Formula; Space group; System; Method; Volume [Å³ per atom]; measured
La2NiSnO6; P4/mmm; at 6 GPa; MACE-MPA-0 (machine-learned potential); 12.6; -
HgBr2; Cmc21; -; SevenNet-l3i5+D3(BJ) (machine-learned potential); 31.8; volume = 32.73 Å³/atom (diffraction)
HgPb4S5; No. 166; -; MACE-MPA-0 (machine-learned potential); 25.9; -
C6H11NO5; No. 1; at p = 4 GPa; PET-OMat-S+D3(BJ) (machine-learned potential); 7.1; C6H11NO5 (P1) at ambient pressure: volume = 8.15 Å³/atom (150 K, diffraction)
Sn2Ge3Se3Te2; No. 166; -; DFT (PBEsol); 25.1; -
Co3AgSn3; Cm; -; PET-OMat-S (machine-learned potential); 17.4; -
HfMnC; P-62m; -1.6% biaxial strain in the (0001) plane; PET-OMat-S (machine-learned potential); 11.0; -
Y2ScHf3Ir6; No. 71; -; DFT (PBEsol); 17.6; -